[rev-vdW-DF2] ZrNbGe₂Sb₂ (space group P4mm): density of states within about 0.2 eV of the Fermi energy = 0.315 states/eV per atom, Voigt–Reuss–Hill shear modulus = 75.83 GPa, polycrystalline Young's modulus (Hill) = 183.3 GPa, single-crystal elastic constant C11 = 180.9 GPa, single-crystal elastic constant C12 = 68.71 GPa, single-crystal elastic constant C13 = 57.16 GPa
[HISS] MgLuCu2 (space group Fm-3m): density of states within about 0.2 eV of the Fermi energy = 0.561 states/eV per atom, mean carrier speed at the Fermi energy = 6.769 10⁵ m/s, Voigt–Reuss–Hill shear modulus = 23.70 GPa, polycrystalline Young's modulus (Hill) = 63.99 GPa, single-crystal elastic constant C11 = 101.1 GPa, single-crystal elastic constant C12 = 56.13 GPa
[MVS] MgZnCdO₃ (magnesium zinc cadmium oxide) (space group P1): harmonic mean of the directional hole effective masses = 0.946 m_e
[DFT-LDA] BaSrO4 (space group Cmmm), +0.5% biaxial strain in the (100) plane: lowest q = 0 optical phonon frequency ν_opt (minus sign if imaginary) = -113.4 cm^-1, average high-frequency dielectric constant = 3.563, mean long-wavelength refractive index = 1.888
[r²SCAN+SOC] Hf2GaC (space group R-3m): density of states within about 0.2 eV of the Fermi energy = 0.262 states/eV per atom, mean carrier speed at the Fermi energy = 6.680 10⁵ m/s
[DFT (PBEsol)] MgS (magnesium sulfide) (space group R3m) (remark: without LO-TO splitting): highest optical phonon frequency at Γ = 408 cm^-1 [measured: MgS (Fm-3m): highest zone-centre phonon = 240 cm⁻¹ (infrared spectroscopy)]
[rev-vdW-DF2] CsKHfF₆ (cesium potassium hafnium fluoride) (space group P312): mean atomic volume = 23.2 A^3/atom
[PET-MAD-S 1.6+D3(BJ) (machine-learned potential)] ordered Ba₀.₅Sr₀.₂₅Ca₀.₂₅O (space group P2/m) (remark: without LO-TO splitting): highest optical phonon frequency at Γ = 446 cm^-1
[SOGGA] BaMgSe₂ (barium magnesium selenide) (space group Cmcm): mean atomic volume = 28.5 A^3/atom
[HISS] CsKCaBrI₃ (space group Imm2), on the lattice of CsRbCaBrI3: calculated direct band gap = 5.209 eV
[r2SCAN meta-GGA] Zr2OS (space group P63/mmc): formation energy = -2.08 eV atom⁻¹
[HSE06 hybrid DFT] ordered CdS₀.₂₅Te₀.₇₅ (space group Amm2) (remark: without LO-TO splitting): highest optical phonon frequency at Γ = 238 cm^-1
[DFT (PBEsol)] GdCuMnGe₂ (gadolinium copper manganese germanide) (space group I4̄m2), -2.4% biaxial strain in the (100) plane: c = 10.23 Å, calculated density = 8.553 g/cm3, average nearest-neighbor distance = 2.526 Å, shortest Cu–neighbor distance in the first coordination shell = 2.385 Å, longest center-to-vertex distance in the Cu coordination polyhedron = 2.415 Å, out-of-plane strain normal to (100) = 1.990 %
[PET-OMat-S (machine-learned potential)] intermetallic TiAg₂In (space group P2/m): formation energy = 0.03 eV atom⁻¹
[DFT (PBEsol)] half-Heusler VCoGe: incompressibility = 197 GPa
[PET-OMat-S (machine-learned potential)] TiMoN (titanium molybdenum nitride) (space group P4/nmm): mean atomic volume = 12.0 A^3/atom